In$_{2}$GaAl$_{2}$P$_{5}$ (space group R3m), +3.6% uniaxial strain along [1-100] by GFN1-xTB (tight binding) → total energy per atom referenced to zero strain 8.003 meV/atom, longitudinal stress in uniaxial tension (+) or compression (−) 3.087 GPa
Zr5C2N3 (space group R-3m) by LAK → formation enthalpy -1.54 eV/atom
Mg$_{2}$SiO$_{4}$ (space group P$\bar{3}$m1), +1.5% biaxial strain in the (10-10) plane by HSE06+D3(BJ) → calculated E$_{g}$ (direct) 6.413 eV; vs measured: unstrained Mg2SiO4 (forsterite, Pnma): band gap 8.7 eV (300 K, normal-incidence specular reflectance)
lonsdaleite (C) by HSE06 → calculated band gap 4.43 eV; vs measured: C (diamond): band gap 5.47 eV (near room temperature)
Ti$_{4}$PdPt$_{3}$Si$_{4}$ (space group P$\bar{4}$3m) by GGA-PBEsol → calculated E$_{g}$ (direct) 0.880 eV
Zn$_{2}$SnO$_{4}$ (space group Pbam), +0.5% biaxial strain in the (001) plane by GGA-PBEsol (remark: doubtful) → directionally averaged hole effective mass (harmonic mean) 4.243 m0
WMoS$_{2}$Se$_{2}$ (space group P$\bar{6}$m2), -1.5% biaxial strain in the (0001) plane by rev-vdW-DF2 → calculated band gap 0.73 eV; vs measured: WMoS2Se2 (alloy, P63/mmc): optical gap 1.74 eV (nanostructure, UV-Vis absorbance)
zinc-blende ZnS (space group F$\bar{4}$3m) by GGA-PBE → atomic volume 20.2 A^3/atom; vs measured: volume 19.84 Å³/atom (diffraction)
YAgO2 (space group P-6m2), started as P3m1 by GGA-PBE → atomic volume 16.3 A^3/atom
WTaSTe3 (space group P3m1) by rev-vdW-DF2 → mass density 8.980 g/cm^3, mean NN distance 2.672 angstrom, lattice parameter a 3.491 angstrom, unit-cell edge length c 13.66 angstrom, average Ta-site bond length (6 nearest neighbors) 2.781 angstrom
Zn$_{2}$GeSiN$_{4}$ (space group Pc), -0.5% biaxial strain in the (100) plane by HSE06@PBE → calculated band gap 3.90 eV
HfPtSi (space group F$\bar{4}$3m) by HSE06 → calculated band gap 1.86 eV
Rb$_{3}$KMn$_{2}$F$_{12}$ (space group P$\bar{4}$m2) by PBE+U → total magnetic moment per atom 0.33 μ_B/atom
Tl$_{3}$AsSe$_{2}$S (space group Cm) by GGA-PBEsol → directionally averaged hole effective mass (harmonic mean) 0.291 m0
Ag$_{2}$Se (space group Pn$\bar{3}$m) by PBE+D3 → C$_{11}$ 41.89 GPa, C$_{12}$ 42.88 GPa, C$_{44}$ -1.78 GPa
Zn$_{2}$SnGeN$_{4}$ (space group Pc) by PET-OMat-S (machine-learned potential) → formation enthalpy -0.11 eV/atom
Ba$_{4}$SrZr$_{5}$O$_{15}$ (space group Cmmm) by r²SCAN → electron band mass 0.52 m0
RbYAl$_{8}$ (space group C2/m), +1.5% biaxial strain in the (010) plane by LDA → maximum first-shell bond length around rubidium 4.339 angstrom, lattice strain Δd/d$_{0}$ of the (010) planes -1.282 %
In4GaN3As2 (space group R3m) by r2SCAN+D4 → electronic density of states near the Fermi level (within about 0.2 eV) 0.149 states/eV per atom
Sn$_{2}$S$_{3}$Se (space group P3m1), +1% biaxial strain in the (0001) plane by PBE+D3(BJ) → total energy per atom referenced to zero strain 1.868 meV/atom, mean in-plane stress σ$_{∥}$ (positive = tensile) 1.362 GPa
fcc Ti by CHGNet 0.3.0 (machine-learned potential) → atomic volume 17.4 A^3/atom; vs measured: Ti (P63/mmc): volume 17.66 Å³/atom (diffraction)
SnPtS$_{4}$ (space group C2/m), -1.5% biaxial strain in the (001) plane by optB88-vdW → total energy per atom referenced to zero strain 3.361 meV/atom, mean in-plane stress σ$_{∥}$ (positive = tensile) -1.657 GPa
Pb$_{4}$SiC$_{3}$ (space group P3m1), at 2 GPa by rev-vdW-DF2 → electronic density of states near the Fermi level (within about 0.2 eV) 0.316 states/eV per atom
fcc Mo by PET-OMat-S (machine-learned potential) → energy relative to the body-centred cubic (bcc) structure 402.4 meV/atom